Formula & Symmetry & Case & measured & Theory & Remark & Result \\
\hline
AgAu$_4$ & #166 & - & - & DFT-PBEsol & - & bulk modulus K 164 GPa \\
Sn4SeS7 & R3m & - & - & DFT-PBEsol & - & density 4.571 g/cm³; average nearest-neighbor distance ⟨d$_{NN}$⟩ 2.583 angstrom; lattice parameter a 7.396 angstrom; lattice constant c 17.90 angstrom; mean bond length at the S site for 3-fold coordination 2.577 angstrom; mean bond length at the Se site for 3-fold coordination 2.688 angstrom \\
HfN$_3$TiZr & #156 & carbon on the nitrogen site (CN) (next to 3 Hf and 3 Zr), 1 in 12 & - & DFT-PBEsol & - & DOS within ~0.4 eV of E$_F$ 0.333 states/eV per atom \\
lead(II) bromide & - & sheet & - & DFT-r2SCAN & - & electron affinity 4.19 eV \\
Al$_2$GaInO$_6$ & #6 & - & - & DFT-PBEsol & - & effective mass of electrons 0.27 mₑ \\
zinc-blende GeC & F-43m & As substituting for C, 1 in 16 & - & r²SCAN+D3(BJ) & doubtful & total magnetization of the cell 0.332 μ_B; maximum spin magnetic moment on a single atom 0.007 μ_B \\
GaInS$_2$ & #186 & neutral indium vacancy defect (VIn), under +1.5% of biaxial strain in the (0001) plane, 32-atom cell & - & PBE+D3(BJ) & doubtful: the moment doesn't fit the electron count, so bands are partly filled on this k-mesh & total magnetization of the cell 0.891 μ_B; maximum spin magnetic moment on a single atom 0.129 μ_B \\
aluminum monosulfide & #186 & iodine on the sulfur site (IS) (site 1 of 4), 1 in 24 & - & DFT-HSE06 & - & calculated largest eigenvalue gap in the neighborhood of the Fermi level 1.585 eV; calculated E$_{LUMO}$ − E$_{HOMO}$ 0.000 eV; maximum spin magnetic moment on a single atom 0.025 μ_B \\
BrClK$_2$(11$\bar{2}$0) surface & #166 & 6.8 Å film & - & DFT-PBEsol & - & average nearest-neighbor distance ⟨d$_{NN}$⟩ 3.122 angstrom; vertical distance between the film's topmost and bottommost nuclei 4.656 angstrom; smallest interatomic separation 3.086 angstrom \\
hexagonal diamond tin(0001) surface & #194 & 7.6 Å film, hydrogen-capped & - & DFT-r2SCAN & - & z$_{max}$ − z$_{min}$ of the non-H nuclei in the slab 4.647 angstrom; shortest distance between non-H atoms 2.822 angstrom \\
NiSi$_2$Ti & #31 & - & - & PET-OMat-S (machine-learned potential) & - & volume per atom 13.1 Å^3/atom \\
beta-magnesium silicide & - & - & band gap = 0.78 eV (0 K) & DFT-PBEsol & - & calculated E$_{LUMO}$ − E$_{HOMO}$ 0.101 eV; calculated largest eigenvalue gap in the neighborhood of the Fermi level 0.297 eV \\
CMoV(100) surface & #119 & 4.2 Å film & - & DFT-PBEsol & - & surface energy σ 2.39 J m-2 \\
AlHf$_3$N(110) surface & #63 & 6.3 Å film & - & DFT-PBEsol & - & surface energy σ 2.42 J m-2 \\
gallium(II) sulfide & - & sheet & - & DFT-PBEsol & - & lattice parameter a 3.586 angstrom; thickness between the outermost atoms 4.653 angstrom \\
CoCu(11$\bar{2}$0) surface & #187 & 5.0 Å film & - & MEAM (force field) & - & surface energy σ 1.68 J m-2 \\
tantalum monocarbide(110) surface & #216 & 10.1 Å film & - & DFT-PBEsol & - & calculated band-gap energy 0.00 eV \\
baddeleyite-type NOTa & - & - & band gap = 2.5 eV (approximate value) & DFT-PBE & - & calculated band-gap energy 1.93 eV \\
GePb$_4$Si(101) surface & #123 & 12.4 Å film & - & PW91 & - & DOS within ~0.2 eV of E$_F$ 0.530 states/eV per atom \\
AlCMoNb & #187 & neutral carbon interstitial (C$_\text{i}$), 32-atom cell, from the pure elements & - & LAK & doubtful: it includes the strain energy of another functional's geometry & defect formation energy 0.92 eV \\
Pb$_8$S$_3$Se$_5$ & - & sheet & - & DFT-r2SCAN & - & valence band maximum below the vacuum level 4.61 eV \\
hcp Al & P63/mmc & In substituting for Al, 1 in 48 & - & DFT-r2SCAN & doubtful & DOS within ~0.4 eV of E$_F$ 0.345 states/eV per atom \\
hafnia & #29 & neutral oxygen vacancy defect (VO) (4-fold site), 24-atom cell & - & DFT-PBEsol & - & average outward relaxation of the first-neighbor shell around the defect -0.007 angstrom; largest displacement of a host atom 0.070 angstrom \\
C14 CaMg$_2$ & - & - & volume = 28.74 Å³/atom (293 K, diffraction) & DFT-PBEsol & - & volume per atom 27.6 Å^3/atom \\
face-centered cubic gold & - & gallium on a lattice site (GaAu), 3.7% Ga & - & DFT-PBE & doubtful: the k-mesh, or the interpolation on it, may be too coarse & DOS within ~0.4 eV of E$_F$ 0.334 states/eV per atom \\
GeSiTa(001) surface & #5 & 6.7 Å film & - & DFT-PBE & - & DOS within ~0.2 eV of E$_F$ 0.768 states/eV per atom \\
Te & - & (10-11) film, about 10 Å thick, with Se for the outermost Te & - & DFT-PBEsol & - & average nearest-neighbor distance ⟨d$_{NN}$⟩ 2.474 angstrom; thickness between the outermost atoms 5.651 angstrom; substituent–host nearest-neighbor distance in the film 2.618 angstrom \\
Bi$_4$SSe$_5$ & #6 & - & - & PBE+D3(BJ) & - & bulk modulus K 38 GPa \\
rock-salt yttrium monophosphide & - & - & - & DFT (LDA) & - & DOS within ~0.4 eV of E$_F$ 0.128 states/eV per atom \\
Au$_4$Cu(10$\bar{1}$1) surface & #166 & 7.6 Å film & - & DFT-PBEsol & - & vacuum work function 5.13 eV \\
MoS$_{16}$Ti$_6$Zr & #71 & - & - & PET-OMat-S (machine-learned potential) & - & highest Γ-point phonon frequency of the simulation cell 393.4 cm^-1; E$_{mix}$ (ref. ZrTi$_3$S$_8$ and MoTi$_3$S$_8$, both Cmmm) 2.424 meV atom⁻¹ \\
CdO$_8$W$_2$Zn & #3 & neutral hydrogen interstitial (H$_\text{i}$), 24-atom cell & - & DFT-PBEsol & doubtful & maximum spin magnetic moment on a single atom 0.655 μ_B \\